Simulation summary

Crystal & Symmetry & System & Functional & Remark & Calculated band gap [eV] & measured \\
\hline
K$_6$OSe$_2$ & P-3m1 & - & TASK & - & 4.34 & - \\
Ti$_4$Mn$_3$Rh & P4/mmm & uniaxial [110] strain of -1.5% & AM05 & - & 0.00 & - \\
SbNS2F6 & C2/m & - & B3LYP & - & 3.97 & - \\
bismuthinite (Bi$_2$S$_3$) & Pnma & under 4 GPa pressure & B3PW91 & - & 2.16 & Bi2S3 (orthorhombic, Pnma) at ambient pressure: band gap = 1.3 eV \\
Pt$_2$Al$_3$ & P-3m1 & uniaxial [11-20] strain of +2% & BLYP & - & 0.00 & - \\
C$_4$H$_{12}$F$_4$O$_2$Se$_2$Sn$_2$ & P-1 & under 1 GPa pressure & r2SCAN+D3(BJ)-ATM & - & 3.95 & - \\
BaCu$_2$TiS$_4$ & I222 & under 3 GPa pressure & evGW@r2SCAN & - & 1.93 & - \\
1T-TiSe$_2$ & - & uniaxial [1-100] strain of -0.75% & HSE06+D3(BJ) & - & 0.00 & unstrained TiSe2 (P-3m1): band gap = 0.07 eV \\
KNa4I5 & Immm & - & r²SCAN & - & 4.35 & - \\
RbCrS$_2$O$_8$ & P-3 & - & vdW-DF2 & - & 2.15 & - \\
C$_5$H$_4$N$_2$O$_2$ & P2$_1$/m & -3% uniaxial deformation along [010], cell otherwise fixed & rVV10 & - & 2.69 & - \\
TaW4Cr4 & I4/mmm & at 6 GPa & r2SCAN+rVV10 & - & 0.00 & - \\
NbVBr6 & P-31m & on the lattice of NbVI6 & PBEsol+DMFT & - & 0.00 & - \\
hexagonal CdTe & - & applied [0001]–[11-20] shear of +1.5% & r²SCAN & - & 1.19 & CdTe (P63mc): band gap = 1.47 eV (film, UV-Vis absorption) \\
GaAl$_3$P$_2$Sb$_2$ & Cm & - & DD-r2SCANH & - & 1.21 & - \\
RhCd$_3$Cu$_4$ & I4/mmm & cell parameters taken from RhAu$_3$Cu$_4$ & DFT-LDA & - & 0.00 & - \\
Ti$_2$InN MAX phase & - & -1.5% equibiaxial strain in (0001) & GGA-PBEsol & - & 0.00 & unstrained Ti2InN (Cr2AlC type, P63/mmc): band gap = 0 eV (a metal, no gap) \\
GeSi$_5$ & Fmm2 & cell parameters taken from SnSi$_5$ & HSE & - & 0.49 & - \\
TaNbWMo & P4/nmm & - & GGA-PBEsol & - & 0.00 & - \\
Ga$_2$Sc$_3$N$_5$ & C2/m & (010) biaxial strain, ε$_∥$ = +3%, ε$_⊥$ = 0 & HSE & - & 2.25 & - \\
Pb$_3$CdSSe$_3$ & Imm2 & uniaxial [100] strain of -1% & r²SCAN & - & 1.01 & - \\
RuCoCuAl & P4mm & applied [001]–[110] shear of +2.25% & rev-vdW-DF2 & - & 0.00 & - \\
Au$_6$InSb & Pmm2 & +3% uniaxial deformation along [100], cell otherwise fixed & r²SCAN & - & 0.00 & - \\
SrTaH$_7$ & P2$_1$/m & under 12 GPa pressure & r²SCAN & - & 1.17 & - \\
Mn2Co4AlSn & R-3m & on the lattice of Mn2Co4AlGe & GGA-PBEsol & - & 0.00 & - \\
Sc3RuIr2In3 & P-62m & - & vdW-DF-cx & - & 0.00 & - \\
K2CdSi & Cmcm & - & WC & doubtful: the gap is so narrow that the bands may be crossed or inverted & 0.09 & - \\
HfSn$_2$S$_6$ & - & 2D form & HSE & - & 1.90 & - \\
Ta$_2$Co$_2$AlAs & Pmm2 & - & HSE & - & 0.74 & - \\
Li$_2$InBiBr$_6$ & R-3 & - & HSE & - & 2.88 & - \\
Zr$_2$Re$_2$STe$_7$ & P3m1 & - & HSE & - & 0.00 & - \\
Li$_3$AcSb$_2$ & P-3m1 & - & HSE & - & 0.65 & - \\